[r2SCAN+D3(BJ)] α-CO: computed band gap = 6.57 eV
[GW (G0W0@HSE06)] Ca2HgZnSe4 [R3m], on the lattice of Ca2HgZnS4: computed band gap = 2.11 eV
[DD-r2SCANH] monoclinic Li2Mg2TlGaO6 [C2], biaxial ε_∥ = +0.75%, (001) plane: computed band gap = 4.12 eV
[hybrid DFT (HSE06)] Pb4P2IBr [P2/m], on the lattice of Ba4P2IBr: computed band gap = 0.31 eV
[hybrid DFT (HSE06)] CsRbV2N4 [F-43m], -2% uniaxial strain along [110]: computed band gap = 1.27 eV
[DFT (r2SCAN)] tetragonal LiCo2P2 [I4/mmm], in the unit cell of MgCo2P2: computed band gap = 0.00 eV
[WC] monoclinic Pb5Si3 [Cm]: computed band gap = 0.00 eV
[HISS] monoclinic Ca2LaTaO6 [C2/m]: computed band gap = 5.69 eV
[hybrid DFT (HSE06)] tetragonal Ta2Nb2NiPd [P4mm]: computed band gap = 0.00 eV
[MN12-SX] monoclinic Cd2Zn4S2TeSe3 [C2]: computed band gap = 1.81 eV
[hybrid DFT (HSE06)] tetragonal ordered Sr0.8Ca0.2S [I4/mmm]: computed band gap = 3.44 eV
[rev-vdW-DF2] monoclinic ordered Zr0.5Ti0.5Te2 [C2/m], uniaxially strained by +2.4% along [100]: computed band gap = 0.00 eV
[DSH] orthorhombic K3F2Br [Immm]: computed band gap = 8.58 eV
[M08-HX] tetragonal RbLiTe [P4/nmm]: computed band gap = 4.73 eV
[TM] monoclinic ReWCr10 [C2/m]: computed band gap = 0.00 eV
[evGW@r2SCAN] YAgSe2 [C2/m]: computed band gap = 3.12 eV
[HISS] monoclinic SnGeC3Si [Cm]: computed band gap = 0.81 eV
[evGW0@r2SCAN] tetragonal Mg3BeP2O [P4/mmm]: computed band gap = 1.30 eV
[MN12-SX] orthorhombic Au5Al3 [Cmmm]: computed band gap = 0.00 eV
[hybrid DFT (HSE06)] orthorhombic ordered Ga0.75In0.25P0.75Sb0.25 [Amm2]: computed band gap = 1.02 eV
[HISS] orthorhombic V5Ni [Cmmm], under an applied pressure of 3 GPa: computed band gap = 0.00 eV
[hybrid DFT (HSE06)] rhombohedral VB2 [R-3m], in the unit cell of WB2: computed band gap = 0.00 eV; vs measured: unstrained VB2 (phase not stated): band gap = 0 eV (metallic, no gap)
[PBEsol+D4] tetragonal AuIn3As2Te2 [P-4m2], under an applied pressure of 6 GPa: computed band gap = 0.00 eV
[hybrid DFT (HSE06)] tetragonal K2ScBO4 [I-4]: computed band gap = 5.50 eV
[DFT (r2SCAN)] monoclinic ordered In0.25Al0.75Sb [Cm]: computed band gap = 1.26 eV
[HSE06+D3(BJ)] 1T-GeS2 [P-3m1]: computed band gap = 1.47 eV; vs measured: GeS2 (phase not stated): band gap = 3.4 eV
[HISS] fluorite-type AuIn2, uniaxially strained by -1.6% along [111]: computed band gap = 0.00 eV; vs measured: unstrained AuIn2 (Fm-3m): band gap = 0 eV (a metal, no gap)
[hybrid DFT (HSE06)] tetragonal ordered Sc0.25In0.25Al0.5N [P-4m2], biaxial ε_∥ = +1.6%, (001) plane: computed band gap = 3.12 eV
[WC] trigonal Cs3Cl2Br [P-3m1]: computed band gap = 4.59 eV
[hybrid DFT (HSE06)] monoclinic ordered TaSi0.5Ge1.5 [Cm], in the unit cell of Mo2SiGe3: computed band gap = 0.00 eV; vs measured: unstrained TaSi0.5Ge1.5 (alloy): band gap = 0 eV (metallic, no gap)
[hybrid DFT (HSE06)] trigonal MoSiGe [P3_212]: computed band gap = 0.52 eV
[SCAN0] tetragonal Li2BeGeSe4 [I-4], in the unit cell of Li2BeSiSe4: computed band gap = 3.70 eV